First-principles data

alpha-PbO2-type GeO2 in Pbcn by HSE06 → calculated maximum bandgap in the neighbourhood of the Fermi energy 4.024 eV, calculated energy of the lowest unoccupied state relative to the highest occupied state 4.024 eV; vs measured: GeO2 (rutile, P42/mnm): band gap 4.68 eV
tetragonal Ga2Te5 in #87, substitutional Ag on the Ga site, 1-in-8 replacement by GGA-PBEsol → calculated maximum bandgap in the neighbourhood of the Fermi energy 0.556 eV, calculated energy of the lowest unoccupied state relative to the highest occupied state 0.000 eV; vs measured: Ga2Te5 (I4/m): smallest direct gap 1.36 eV (film, optical absorption corrected for scattering)
rhombohedral BiFeO3 in R3c by DD-RSH-CAM → calculated maximum bandgap in the neighbourhood of the Fermi energy 4.022 eV, calculated energy of the lowest unoccupied state relative to the highest occupied state 4.022 eV, maximum site-projected spin moment 4.287 μB; vs measured: ordered moment 4.11 μB (rhombohedrally distorted perovskite, single crystal, for Fe)
MoGa3 in P42/mnm, Li substituting for Ga (3-fold site), 1 in 24 by r²SCANh → calculated maximum bandgap in the neighbourhood of the Fermi energy 0.445 eV, calculated energy of the lowest unoccupied state relative to the highest occupied state 0.445 eV